Calculated properties

PBEsol run on indium suboxide (In2O) (Pn-3m) finished: cell volume per atom = 21.0 A^3/atom
MACE-MPA-0 (machine-learned potential) run on Sn5Bi3 (R3m) finished: cell volume per atom = 31.1 A^3/atom
rev-vdW-DF2 run on TaWSe4 (P-3m1), biaxial ε∥ = +1%, (0001) plane finished: cell volume per atom = 21.7 A^3/atom
LDA run on SnGe3Se3Te (Pm) finished: cell volume per atom = 23.9 A^3/atom
SevenNet-0 (machine-learned potential) run on ordered W0.5Mo0.5C (Pmm2), -1.6% axial strain in the [010] direction finished: cell volume per atom = 10.5 A^3/atom
PBEsol run on ScInGa2O6 (P-3m1), biaxial ε∥ = +1%, (0001) plane finished: cell volume per atom = 11.4 A^3/atom
r2SCAN run on rock-salt TiN (Fm-3m) finished: cell volume per atom = 9.5 A^3/atom; vs experiment: volume = 9.51 Å³/atom (diffraction)
PET-MAD-S 1.6 (machine-learned potential) run on NbC (F-43m) finished: cell volume per atom = 14.1 A^3/atom; vs experiment: NbC (Fm-3m): volume = 11.16 Å³/atom (diffraction)
r2SCAN run on bcc Fe (Im-3m) finished: cell volume per atom = 11.7 A^3/atom; vs experiment: volume = 11.64 Å³/atom (10 K, diffraction)
LDA run on aluminum nitride (AlN) (Fm-3m) finished: cell volume per atom = 8.1 A^3/atom; vs experiment: AlN (P63mc): volume = 10.43 Å³/atom (diffraction)
SevenNet-0 (machine-learned potential) run on ZrSn2TiO8 (I-4) finished: cell volume per atom = 11.4 A^3/atom
PBEsol run on Ru3IrO8 (C2/m), biaxial ε∥ = -0.75%, (001) plane finished: cell volume per atom = 10.3 A^3/atom
WC run on Ga2AlN3 (P3m1), P3m1 site ordering, fraction of unlike pairs = 17% finished: cell volume per atom = 11.2 A^3/atom
PBEsol run on Cs2SnBr3I3 (R3m) finished: cell volume per atom = 39.7 A^3/atom
PBEsol run on NiO (P42/mmc), +1% uniaxial strain along [100] finished: cell volume per atom = 9.6 A^3/atom; vs experiment: unstrained NiO (Fm-3m): volume = 9.12 Å³/atom (diffraction)
r2SCAN+D3(BJ) run on gold(I) iodide (AuI) (P4_2/ncm) finished: cell volume per atom = 32.4 A^3/atom; vs experiment: volume = 32.48 Å³/atom (diffraction)
PBE+D3(BJ) run on ordered In0.5Ga0.5Se (P3m1) finished: cell volume per atom = 26.9 A^3/atom
GFN1-xTB (tight binding) run on B1 titanium carbide, -2% axial strain in the [001] direction finished: cell volume per atom = 9.7 A^3/atom; vs experiment: unstrained TiC (Fm-3m): volume = 10.13 Å³/atom (diffraction)
LDA run on NaCl-type sodium bromide finished: cell volume per atom = 24.6 A^3/atom; vs experiment: volume = 26.64 Å³/atom (diffraction)
PET-OMat-S (machine-learned potential) run on stishovite (SiO2) (P42/mnm), at 4 GPa finished: cell volume per atom = 7.9 A^3/atom; vs experiment: SiO2 (P42/mnm) at ambient pressure: volume = 7.79 Å³/atom (diffraction)
SevenNet-0 (machine-learned potential) run on B20 RuGe (P213) finished: cell volume per atom = 14.7 A^3/atom
r2SCAN run on PdNi7Ge4Si4 (Pm), +0.8% axial strain in the [001] direction finished: cell volume per atom = 13.0 A^3/atom
MACE-MPA-0 (machine-learned potential) run on gallium phosphide (GaP) (R-3m), biaxial ε∥ = +2.4%, (0001) plane finished: cell volume per atom = 21.4 A^3/atom; vs experiment: unstrained GaP (F-43m): volume = 20.24 Å³/atom (diffraction)
PBEsol run on Li2VNbO6 (Amm2) finished: cell volume per atom = 13.0 A^3/atom
PBE run on LiCaGa2 (F-43m) finished: cell volume per atom = 20.1 A^3/atom
rigid-ion Morse (force field) run on Sc2CaSnO6 (R3) finished: cell volume per atom = 12.4 A^3/atom
PET-OMAD-S (machine-learned potential) run on In2BN3 (P3m1) finished: cell volume per atom = 12.3 A^3/atom
MACE-MPA-0 (machine-learned potential) run on Be2TaVGa2 (P-6m2) finished: cell volume per atom = 12.7 A^3/atom
vdW-DF run on ZrTi2Ni2Si3 (Pm) finished: cell volume per atom = 15.4 A^3/atom
r2SCAN run on CsRb3Au4 (P4/mmm), P4/mmm order with 33% unlike pairs finished: cell volume per atom = 35.7 A^3/atom
GFN1-xTB (tight binding) run on hcp copper finished: cell volume per atom = 14.0 A^3/atom; vs experiment: Cu (Fm-3m): volume = 11.81 Å³/atom (diffraction)
GFN1-xTB (tight binding) run on InGa5As6 (Cm) finished: cell volume per atom = 24.2 A^3/atom